{"compound": "Al3InMg3O12Sc2", "space_group": "#8", "system": "+1% (001) biaxial strain", "method": "r2SCAN", "atomic volume [Å³ per atom]": 11.0}
{"compound": "ZnSnO3", "space_group": "R3c", "system": "+1% biaxial strain in the (0001) plane", "method": "rigid-ion Morse (force field)", "atomic volume [Å³ per atom]": 11.2}
{"compound": "MoNbS8Ti2", "space_group": "#187", "method": "PBE+D3(BJ)", "atomic volume [Å³ per atom]": 18.0}
{"compound": "AlGaIn2Sb4", "space_group": "#42", "method": "MACE-MPA-0+D3(BJ) (machine-learned potential)", "atomic volume [Å³ per atom]": 31.6}
{"compound": "HfS8Sn2Zr", "space_group": "#156", "system": "+0.8% (0001) biaxial strain", "method": "LDA", "atomic volume [Å³ per atom]": 21.7}
{"compound": "D019 GaTi3", "method": "PET-OMat-S (machine-learned potential)", "atomic volume [Å³ per atom]": 16.4, "measured": "volume = 16.54 Å³/atom (diffraction)"}
{"compound": "AgCu2In", "space_group": "#216", "system": "P = 6 GPa", "method": "PET-OMat-S (machine-learned potential)", "atomic volume [Å³ per atom]": 15.1}
{"compound": "GaInN3Y", "space_group": "#12", "system": "P = 3 GPa", "method": "MACE-MPA-0 (machine-learned potential)", "atomic volume [Å³ per atom]": 12.5}